Within r²SCAN, SnTa2MoS6 [No. 182] (species: S, start: crystal) is found to have an energy to give off solid S of 1.37 eV per S atom and a mass that the first step gives off as S of 4.2 %. Ba4CuO5 [Immm] was studied in r²SCAN, where its largest atomic moment equals 0.42 μB, its magnetisation equals 0.00 T and its lead of parallel spins over the best other order equals -54 meV per magnetic atom. Within r²SCAN, K4MnO4I [No. 156] is found to have a magnetic moment of 0.00 μB/atom. C2N2SBr2 [No. 11] was studied in r²SCAN, where its calculated least direct gap equals 3.29 eV. Within DD-r2SCANH with spin-orbit coupling, MgZn2BeTe4 [No. 82] is found to have a calculated band gap of 2.92 eV. Within HSE, Hf3Te2S2Br4 [No. 12] is found to have a calculated band gap of 0.56 eV. Within r²SCAN, zircon GdVO4 is found to have a largest atomic moment of 6.88 μB, a magnetisation of 0.00 T and a lead of parallel spins over the best other order of -1 meV per magnetic atom. Within r²SCAN, LiLuSi2O6 [No. 15] is found to have an electronic permittivity by r2SCAN of 2.85. Within r2SCAN+U, Mn4NCl5 [C2] is found to have a magnetic moment of 0.00 μB/atom. YNb4N5 [No. 166] was studied in r²SCAN, where its calculated band gap equals 0.00 eV. FeCo2Ge2 [No. 187] was studied in r²SCAN, where its largest atomic moment equals 2.09 μB, its magnetisation equals 0.92 T, its size of the spin polarisation at Fermi level equals 62 % and its lead of parallel spins over the best other order equals 6.3 meV per magnetic atom. Rb2ThCl6 [No. 225] was studied in r2SCAN+rVV10, where its calculated band gap equals 5.25 eV. As measured, FeF3 (R-3c) has a Néel temperature of 363 K (FeF3 type). Within r2SCAN+U fit to orders, Monte Carlo, rhombohedral FeF3 (transition: Néel) is found to have a Néel temperature by the fit to orders of 377 K. When LiBO2 (P21/c) is measured, the density is 2.18 g/cm³. LiBO2 [P21/c] (no spin) was studied in r2SCAN+rVV10, where its density equals 2.31 g/cm³ and its cohesive energy equals 5.98 eV/atom. Na5TlS4 [No. 31] was studied in r²SCAN, where its volume equals 24.6 Å³/atom. Measurements on LiMgVO4 (Cmcm) find a volume of 10.80 Å³/atom (293 K, diffraction). LiMgVO4 [No. 63] was studied in GGA-PBE, where its volume equals 11.1 Å³/atom. Within r²SCAN, NaFe2AsN [Cmcm] is found to have a volume of 14.6 Å³/atom. Within r²SCAN, LiNi3B2 [No. 74] is found to have a volume of 9.6 Å³/atom. hexagonal CsVCl3 [No. 194] was studied in HSE, where its calculated band gap equals 4.37 eV. RbTiF5 [No. 4] was studied in r2SCAN+U, where its volume equals 15.9 Å³/atom. Ag5Gd2In3O10 [No. 166] was studied in r²SCAN, where its magnetic moment equals 0.00 μB/atom. When Fe2O(PO4) (I41/amd) is measured, the volume is 11.08 Å³/atom (293 K, diffraction). Within r2SCANh, beta-Fe2O(PO4) is found to have a volume of 11.1 Å³/atom. Hf2TaVO6 [P-1] was studied in GGA-PBE, where its formation energy equals -2.68 eV/atom. ZrTiO4 [No. 181] was studied in GGA-PBE, where its volume equals 22.7 Å³/atom.